B4 MgO, neutral vacancy on the O sublattice (V_O), 48-atom cell | HSE03 | calculated widest gap near the Fermi level 2.877 eV | calculated gap between filled and empty levels 2.877 eV; vs experiment: undoped MgO (rock salt, Fm-3m): band gap 7.83 eV